Simulation summary

We ran DFT-r2SCAN on MgPb₂S₂Se (I4/mmm) (at 2 GPa) and found that its lowest zone-center optical phonon frequency (negative if imaginary) is 38.00 cm-1.

When Ta2WSiC4 (P3m1) is calculated with MACE-MPA-0 (machine-learned potential) (remark: without LO-TO splitting), the top zone-centre optical mode is 590 cm-1.

We ran DFT-r2SCAN on SrCdCu4O6 (Pmm2) (+3.6% biaxial strain in the (001) plane, other dimensions held) and found that its DOS near E_F (about ±0.4 eV) is 0.311 states/eV per atom and its average in-plane stress (tensile positive) is 10.38 GPa.

When bismuth oxyselenide (I4/mmm) is calculated with DFT-HSE06, the cell length a is 3.876 angstrom, the unit cell dimension c is 12.24 angstrom, the crystallographic density D_x is 9.552 g/cm3, the average nearest-neighbor distance is 2.503 angstrom, the minimum first-shell distance around O is 2.308 angstrom and the largest O–ligand distance in the first coordination shell is 2.308 angstrom. As measured, Bi2O2Se (I4/mmm) has a = 3.891, c = 12.21 Å (quoted from Boller 1973).

We ran PET-OMat-S (machine-learned potential) on Cu₃TaSeS₂Te (Cm) and found that its average volume per atom is 23.0 Å3/atom.

We ran MACE-MPA-0 (machine-learned potential) on ordered ScGa₀.₅Al₀.₅ (Fm3̄m) and found that its E_f is -0.51 eV per atom.

We ran DFT (LDA) on Hf2ZrS5Se (Cm) (remark: doubtful: it includes the strain energy of another functional's geometry) and found that its E_f is -1.63 eV per atom.

We ran DFT-PBEsol on MgAg₂SiTe₄ (I4̄) and found that its average volume per atom is 30.3 Å3/atom.

When 2H delafossite YCuO₂ is calculated with SevenNet-l3i5+D3(BJ) (machine-learned potential), the E_f is -2.37 eV per atom.

We ran LMBJ on Mg₃Cd₃Se₂Te₄ (P3m1) and found that its calculated band gap is 1.97 eV.

When SbSe₂S₃F (P1) (on the lattice of AsSe2S3F) is calculated with PET-MAD-S 1.6+D3(BJ) (machine-learned potential), the lowest zone-center optical phonon frequency (negative if imaginary) is 30.72 cm-1.

When VMo₅Ni₂ (P4̄m2) is calculated with DFT-PBEsol, the isotropic aggregate V_P is 6.491 km/s, the transverse elastic wave velocity in the polycrystal is 3.402 km/s and the Debye temperature (elastic) is 472.3 K.

We ran PET-OMat-S (machine-learned potential) on K2CaMgAs2 (P-4m2) and found that its incompressibility is 24 GPa.

When NiZrO₃ (R3̄) is calculated with DFT (LDA), the maximum site-projected spin moment is 1.512 μ_B.

We ran evGW@r2SCAN on Al₇P₂As₂Sb₃ (I4̄m2) and found that its calculated band gap is 1.66 eV.

We ran WC on ordered Si₀.₅Ge₀.₅ (P4₃22) (+1.2% uniaxial strain along [001]) and found that its average volume per atom is 21.9 Å3/atom.

We ran DFT-PBEsol on Mg2Zn2S3Te (R3m) (remark: doubtful: the gap is so narrow that the bands may be inverted) and found that its effective mass of electrons is 0.16 m_0.

When Mg₂Ni₃Si Laves phase is calculated with DFT-HSE06 (remark: without LO-TO splitting), the top zone-centre optical mode is 419 cm-1.

We ran WC on WPd₃ (I4/mmm) (at 5 GPa) and found that its average volume per atom is 14.4 Å3/atom.

When RbIF (I4/mmm) is calculated with DFT-PBEsol, the average volume per atom is 29.7 Å3/atom.

We ran DFT-r2SCAN on HfPtCuSi₂ (I4̄m2) and found that its DOS near E_F (about ±0.2 eV) is 0.227 states/eV per atom.

We ran PET-MAD-S 1.6 (machine-learned potential) on Ti₂ZnPb (P4/mmm) and found that its average volume per atom is 17.9 Å3/atom.

When Mg₃Cu₂In (P4/mmm) (-0.75% biaxial strain in the (001) plane) is calculated with DFT-PBEsol, the lowest zone-center optical phonon frequency (negative if imaginary) is 58.70 cm-1.

We ran DFT-PBEsol on CaLa₂O₄ (Fd3̄m) and found that its average volume per atom is 18.2 Å3/atom.

We ran DFT-PBEsol on Mg₂NiO₃ (Immm) (-1.5% uniaxial strain along [100], other dimensions held) and found that its total magnetic moment per atom is 0.00 μB per atom.

We ran DFT (LDA) on SbVO₄ (I4₁/amd) and found that its hole effective mass (harmonic mean over directions) is 0.483 m_0.

When ordered Ga₀.₅Al₀.₅P₀.₇₅Sb₀.₂₅ (Cm) is calculated with DFT-HSE06, the calculated band gap is 1.40 eV.

When YZrP₂ (R3̄m) is calculated with r2SCAN+SOC, the average volume per atom is 20.4 Å3/atom.

We ran RS-DDH on KNa₂P (Pmmn) (+1.5% biaxial strain in the (001) plane, other dimensions held) and found that its calculated band gap is 1.01 eV.

When As3PS6 (Pm) is calculated with rVV10, the effective mass of electrons is 0.29 m_0.

When Ta₄Mo (R3̄m) is calculated with WC, the calculated band gap is 0.00 eV.

We ran LAK on RuCuSn (P4/nmm) and found that its DOS near E_F (about ±0.2 eV) is 0.591 states/eV per atom.